Computed values

crystal	symmetry	system	lab value	method	remark	result
ordered GeS$_{0.5}$Se$_{0.5}$	-	nanosheet, ε$_{biax}$ = +2.4% in plane	-	PBEsol	-	hole effective mass (harmonic mean over directions) 0.508 m_e
ScAlO3 perovskite	Pnma	-1.2% biaxial strain in the (001) plane	unstrained ScAlO3 (Pnma): volume = 9.30 Å³/atom (283 K, diffraction)	PBE	-	volume per atom 9 Å^3/atom
Na$_2$LiTe$_3$	Cmcm	-	-	r2SCAN	doubtful: it includes the strain energy of another functional's geometry	formation energy per atom -0.8 eV per atom
Na$_4$IrO$_4$	I4/m	external pressure of 5 GPa	-	PET-OMAD-S (machine-learned potential)	-	frequency of the lowest Γ-point optical mode (negative values denote imaginary frequencies) 170.4 cm-1